| Compound | Symmetry | Case | Theory | Remark | Result | experimental value |
|---|---|---|---|---|---|---|
| Ge3Si | P3m1 | (0001)-plane biaxial strain: -1.5% | Tersoff (force field) | - | elastic strain energy 6.104 meV atom⁻¹; average in-plane stress (tensile positive) -3.032 GPa | - |
| Sn2SeTe | R-3m | - | PET-OMat-S (machine-learned potential) | - | V/N 30.2 Å³ per atom | - |
| CsSnI2Br | P4/mmm | (001)-plane biaxial strain: +1.6% | MACE-MPA-0+D3(BJ) (machine-learned potential) | - | V/N 45.8 Å³ per atom | - |
| Al2PBi | R3m | on the lattice of Al2PSb | DFT-PBEsol | - | average nearest-neighbour interatomic distance 2.436 Å; avg. NN distance at the Bi site (4 neighbors) 2.631 Å | - |
| Ti2CN | R-3m | +1.2% [1-100] uniaxial strain | DFT-PBE | - | mean lateral strain ε_lat -0.247 % | - |
| Ba3HfTi2O9 | P4mm | - | DFT-PBEsol | doubtful | directionally averaged hole effective mass (harmonic mean) 1.161 m0 | - |
| Ti2W2MoS10 | - | sheet | DFT-r2SCAN | - | formation enthalpy -1.05 eV/atom | - |
| HfSn3Se6S2 | - | nanosheet, ε_biax = +0.75% in plane | DFT-PBE | - | directionally averaged hole effective mass (harmonic mean) 0.429 m0 | - |
| wurtzite SiGe | P63mc | - | DFT-PBE | - | arithmetic mean of the Voigt and Reuss shear moduli 54.96 GPa; isotropic Young's modulus in the Voigt–Reuss–Hill (VRH) scheme 132.5 GPa; relative total energy (Cm phase taken as zero) 24.24 meV atom⁻¹ | - |
| Ti3W9Al4 | C2 | - | DFT-PBE | - | formation enthalpy -0.12 eV/atom | - |
| MgTiInC | P-6m2 | - | SevenNet-l3i5 (machine-learned potential) | - | frequency of the lowest Γ-point optical mode (negative values denote imaginary frequencies) 31.76 cm^-1 | - |
| CoNi2Si6 | P-3m1 | (0001)-plane biaxial strain: -3% | PET-OMat-S (machine-learned potential) | - | V/N 12.7 Å³ per atom | - |
| AlB3N4 | Imm2 | at 2 GPa | MACE-MPA-0+D3(BJ) (machine-learned potential) | - | V/N 9.4 Å³ per atom | - |
| magnesium germanium nitride (MgGeN2) | P21/c | (010)-plane biaxial strain: +2% | DFT-PBEsol | - | length of lattice vector a 5.649 Å; lattice constant b 6.391 Å; lattice constant c 5.652 Å; density 4.069 g/cc; average nearest-neighbour interatomic distance 1.926 Å; shortest N–neighbor distance in the first coordination shell 1.890 Å | unstrained MgGeN2 (Pna21): density = 4.41 g/cm³ (X-ray density, X-ray powder diffraction) |
| ZrHf2SiO8 | P2 | - | CHGNet 0.3.0 (machine-learned potential) | - | V/N 11.3 Å³ per atom | - |
| BaSrTiSnO6 | F-43m | - | MACE-MPA-0 (machine-learned potential) | - | formation enthalpy -2.79 eV/atom | - |
| Li7Mn4CoO12 | C2 | (001)-plane biaxial strain: +1% | PBE0 | not the ground state | max. atomic spin moment ms 3.707 μB | - |
| xenotime yttrium phosphate | I41/amd | - | HSE06@PBE | - | calculated bandgap energy 7.98 eV | optical gap = 8.55 eV (powder, 7 K, exciton peak in VUV luminescence excitation spectrum) |
| Ti3SnO8 | Immm | - | DFT-r2SCAN | - | mean high-frequency relative permittivity 6.092; polarization-averaged long-wavelength refractive index 2.468 | - |
| NaCl-type tin selenide | - | - | DFT-PBE | - | bulk modulus B 49 GPa | SnSe (alpha-SnSe, GeS type, orthorhombic Pnma): bulk modulus = 31.1 GPa (synchrotron powder XRD in DAC) |
| GeSi2N4 | Imma | +1.6% biaxial strain in the (001) plane | DFT-PBE | - | length of lattice vector a 5.713 Å; lattice constant b 5.733 Å; lattice constant c 7.876 Å; density 4.759 g/cc; average nearest-neighbour interatomic distance 1.847 Å; shortest Si–neighbor distance in the first coordination shell 1.800 Å | - |
| ZrTi6N7 | C2/m | - | PET-OMAD-S (machine-learned potential) | - | bulk modulus B 259 GPa | - |
| Ge2O3 | Cmcm | - | DFT (LDA) | - | calculated lowest direct band-gap energy E_dir 2.556 eV | - |
| MgScGe2 | Amm2 | (001)-plane biaxial strain: +0.8% | PET-OMAD-S (machine-learned potential) | - | elastic strain energy 1.244 meV atom⁻¹; average in-plane stress (tensile positive) 1.294 GPa | - |
| Ta2Nb2MoRuN6 | P-6 | - | DFT-r2SCAN | - | V/N 11.3 Å³ per atom | - |
| ZrW4C5 | P-6m2 | - | DFT-PBEsol | - | DOS within ~0.2 eV of EF 0.346 states/eV per atom | - |
| YMnGe2O7 | Cmme | - | PBE+U | - | formation enthalpy -2.56 eV/atom | - |
| Au7Ag3Sn2Bi3 | P3m1 | - | DFT-PBEsol | - | DOS within ~0.4 eV of EF 0.358 states/eV per atom | - |
| K2CdSe2O6 | R-3m | - | DFT-PBE | - | conduction-band effective mass 0.61 m0 | - |
| Ga3AlN4 | Pm | +2.4% [010] uniaxial strain, lateral dimensions fixed | HSE06@PBE | - | calculated bandgap energy 3.52 eV | Al0.25Ga0.75N (alloy, amorphous): optical gap = 4.1 eV (film, from transmission cutoff near 300 nm, UV-visible transmission) |
| WMo3Se8 | Pmm2 | (010)-plane biaxial strain: +1.5% | r2SCAN+rVV10 | - | length of lattice vector a 3.360 Å; lattice constant b 13.02 Å; lattice constant c 5.821 Å; density 7.196 g/cc; average nearest-neighbour interatomic distance 2.541 Å; shortest W–neighbor distance in the first coordination shell 2.537 Å | - |
| SnCSi6 | P-42m | +0.75% [001] uniaxial strain | DFT-PBE | - | length of lattice vector a 5.368 Å; lattice constant c 5.296 Å; density 3.256 g/cc; average nearest-neighbour interatomic distance 2.179 Å; shortest C–neighbor distance in the first coordination shell 2.030 Å; longest C bond length in the first coordination shell 2.030 Å | - |